Simulation summary

DFT (PBEsol) gives CdZnGe$_2$O$_6$ in No. 146 a hole mass (harmonic mean over directions) of 2.796 m_e. DFT (PBEsol) predicts that Zn3S2Se in P3m1 (+1% biaxial strain in the (0001) plane) has a volume of 20 Å³ per atom. PET-MAD-S 1.6 (machine-learned potential) predicts that the cesium cadmium lead bromide Cs$_2$CdPbBr$_6$ in No. 123 (+1.5% isotropic strain within the (100) plane) has a volume of 39 Å³ per atom. vdW-DF gives the indium gallium phosphide InGaP$_2$ in No. 156 (+1.5% isotropic strain within the (0001) plane) an energy relative to the unstrained cell of 4.490 meV/atom and a mean in-plane stress, positive in tension of 1.829 GPa. DFT (PBEsol) predicts that ZrHf$_2$Si$_3$N$_8$ in No. 1 (+2% isotropic strain within the (010) plane) has a longest distance from Zr to its first shell of neighbours of 2.216 Å and a strain normal to the (010) plane of -1.457 %. DFT (PBE) gives SiO2 in P6522 a volume of 18 Å³ per atom. In the lab, SiO2 (P3221) shows a volume of 12.56 Å³/atom (diffraction). DFT (PBEsol) gives beta-MnO$_2$ in No. 136 (+2.4% isotropic strain within the (001) plane) a magnetic moment of 0.0 μB per atom. PET-OMat-S (machine-learned potential) gives Zn₃SSeTe in P3m1, No. 156 a lowest optical phonon at the zone centre (negative if imaginary) of 40.98 cm⁻¹. DFT-LDA gives the hafnium titanium oxide HfTiO$_4$ in No. 7 (remark: doubtful: it includes the strain energy of another functional's geometry) a formation energy of -3.7 eV per atom. Experimentally, HfTiO4 (orthorhombic alpha-PbO2 type, disordered, Pbcn) has a formation enthalpy of -2034 kJ/mol (powder, 298 K, oxide-melt solution calorimetry with tabulated oxide enthalpies). rigid-ion Morse (force field) gives TiSiO$_4$ in No. 164 a lowest optical phonon at the zone centre (negative if imaginary) of -172.9 cm⁻¹. WC gives AlV$_4$C$_3$ MAX phase (+3% isotropic strain within the (0001) plane) a density of states within about 0.4 eV of the Fermi level of 0.500 states/eV per atom. PET-OMat-S (machine-learned potential) predicts that the manganese gallium copper nitride Mn$_6$GaCuN$_2$ in No. 225 has a volume of 11 Å³ per atom. PBE+U predicts that Fe₆GdGe₅Si in Cmcm, No. 63 has a largest spin moment on one atom of 6.950 μB. DFT (PBEsol) gives rock salt NiO (-2% isotropic strain within the (001) plane) (remark: not the ground state) a volume of 9 Å³ per atom. When unstrained NiO (Fm-3m) is measured, the volume is 9.12 Å³/atom (diffraction). CHGNet 0.3.0 (machine-learned potential) gives t-ZrO$_2$ (remark: without LO-TO splitting) a highest zone-center phonon of 576 cm⁻¹. Experimentally, it has a highest zone-centre phonon of 648 cm⁻¹ (tetragonal, powder, Raman spectroscopy). HSE06@PBE predicts that β-Ge$_3$N$_4$ in No. 176 has a calculated band gap of 3.3 eV. CHGNet 0.3.0 (machine-learned potential) gives Cr2Te3 in P-31c (+1% biaxial strain in the (0001) plane) a volume of 26 Å³ per atom. When unstrained Cr2Te3 (P-31c) is measured, the volume is 24.27 Å³/atom (diffraction). GW (G0W0 from PBEsol) predicts that In$_4$Se$_3$S in No. 156 has a calculated band gap of 0.9 eV. DFT-LDA gives β-BiI (+1.5% strain along [100], no Poisson relaxation) an electron effective mass of 0.17 electron masses. In experiments on BiI (C2/m), the electron mass is 0.15 m_e (2.6e+18 carriers per cm³, in the basal plane, Shubnikov-de Haas cyclotron mass). rSCAN predicts that the Pd-Co-Ga-Al compound PdCoGaAl in No. 99 has a magnetic moment of 0.2 μB per atom. GFN1-xTB (tight binding) predicts that alpha-Si$_3$N$_4$ (at 1.5 gigapascals) has a calculated band gap of 4.8 eV. Experiment gives Si3N4 (P31c) at ambient pressure an optical gap of 5.6 eV (powder, diffuse reflectance edge). PET-MAD-S 1.6 (machine-learned potential) gives rhombohedral In$_2$O$_3$ an elastic constant C44 of 68.01 GPa. PET-OMAD-S+D3(BJ) (machine-learned potential) predicts that the lithium gallium sulfide LiGaS$_2$ in No. 164 (-1.5% isotropic strain within the (0001) plane) has a volume of 15 Å³ per atom. Measurements on unstrained LiGaS2 (Pna21) find a volume of 19.90 Å³/atom (diffraction). PET-OMat-S (machine-learned potential) predicts that α-CoNaO$_2$ has a volume of 10 Å³ per atom. DFT (PBE) predicts that ZnSiO$_3$ in No. 72 (uniaxial [001] strain of +1.2%) has a volume of 14 Å³ per atom. In the lab, unstrained ZnSiO3 (C2/c) shows a volume of 11.05 Å³/atom (diffraction). PET-OMat-S (machine-learned potential) predicts that AlTi$_4$CN$_4$ in No. 160 has an elastic constant C44 of 132.5 GPa, a Poisson's ratio (Hill average) of 0.261, a longitudinal speed of sound in a polycrystal of 9.524 km/s, a transverse speed of sound in a polycrystal of 5.419 km/s and an elastic Debye temperature of 843.9 K. DFT (PBE) predicts that MnP-type MoAs has a density of 8.617 g/cm³, a mean distance to the nearest neighbour of 2.551 Å, a lattice constant a of 6.052 Å, a lattice constant b of 3.383 Å, a lattice constant c of 6.433 Å and a mean distance from the Mo site to its 6 nearest neighbours of 2.610 Å. SCAN gives SnMgGe$_2$Sb$_4$ in No. 8 (uniaxial [010] strain of +3%) a density of states within about 0.2 eV of the Fermi level of 0.383 states/eV per atom. DFT (PBE) predicts that the Ga-Al compound GaAl$_2$ in No. 139 (at 2.5 gigapascals) has a density of states within about 0.2 eV of the Fermi level of 0.395 states/eV per atom. DFT (PBE) predicts that In5GaP6 in Pm has a volume of 25 Å³ per atom. r2SCAN+rVV10 gives Se2S in C2 (-1% biaxial strain in the (001) plane) a volume of 26 Å³ per atom. DFT-LDA gives ZnCd$_2$SeTe$_2$ in No. 44 ([010]–[001] shear strain: +6.75%) a hole mass (harmonic mean over directions) of 0.240 m_e, an energy relative to the unstrained cell of 9.804 meV/atom and a shear stress of 1.615 GPa.